Simulation summary

HSE06 gives BiO2 (dibismuth tetroxide) (space group Pna2_1, #33) a calculated minimum direct band gap of 2.28 eV and a calculated energy gap including spin-orbit interaction of 2.22 eV. In the lab, BiO2 (monoclinic, C2/c) shows an optical gap of 2.0 eV (powder, UV-Vis diffuse reflectance). In the lab, BiO2 (C2/c) shows an optical gap of 2.0 eV (at an unstated temperature).
HSE06 gives Mg3TeO6 (magnesium orthotellurate) (space group Pna2_1, #33) a calculated minimum direct band gap of 4.81 eV.
HSE06 predicts that Sr3SiO5 (strontium oxyorthosilicate) (space group P6_3mc, #186) has a calculated minimum direct band gap of 4.22 eV.
HSE06+D3 predicts that chalcopyrite zinc tin antimonide has a calculated minimum direct band gap of 0.78 eV, a density of 5.89 g/cm3 and a formation energy with respect to competing phases of -3 meV per atom. When it is measured, the band gap is 0.4 eV (chalcopyrite) and the density is 5.752 g/cm³ (chalcopyrite, X-ray).
HSE06 predicts that LiTaO2 (space group P63/mmc) has a calculated minimum direct band gap of 2.71 eV and a calculated energy gap including spin-orbit interaction of 2.47 eV.
HSE06 predicts that CaBa2H6 (space group Fm-3m, #225) has a calculated minimum direct band gap of 3.29 eV and a calculated energy gap including spin-orbit interaction of 3.21 eV.
r²SCAN0 gives Y3BaSi8CN13 (space group P3, #143) a calculated minimum direct band gap of 5.32 eV, a calculated energy gap including spin-orbit interaction of 5.30 eV, a density of 4.50 g/cm3 and a formation energy with respect to competing phases of 14 meV per atom.
HSE06 predicts that K2Zn3Se4 (space group Ibam) has a calculated minimum direct band gap of 3.01 eV, a density of 4.12 g/cm3 and a formation energy with respect to competing phases of 0 meV per atom. Measurements on K2Zn3Se4 (P2/c) find a band gap of 2.97 eV (powder, diffuse reflectance).
HSE06 gives Sb4TeSe5 (space group P2_1/c, #14) a calculated minimum direct band gap of 1.20 eV.
HSE06+D3 predicts that alpha-AgGaO2 (space group R-3m) has a calculated minimum direct band gap of 3.59 eV, a calculated energy gap including spin-orbit interaction of 2.10 eV, a density of 7.43 g/cm3 and a formation energy with respect to competing phases of -44 meV per atom. Experimentally, it has an optical gap of 2.4 eV (powder, optical onset). Experimentally, AgGaO2 (Pna21) has a band gap of 2.19 eV (powder).
HSEsol gives CsTiO4H3 (space group R-3m, #166) a calculated minimum direct band gap of 6.58 eV, a calculated energy gap including spin-orbit interaction of 6.54 eV, a density of 3.10 g/cm3 and a formation energy with respect to competing phases of 46 meV per atom.
HSE06+D3 predicts that Cd5Zn(OH)S5Cl (space group P21/m) has a calculated minimum direct band gap of 2.42 eV, a calculated energy gap including spin-orbit interaction of 2.41 eV, a density of 4.67 g/cm3 and a formation energy with respect to competing phases of 40 meV per atom.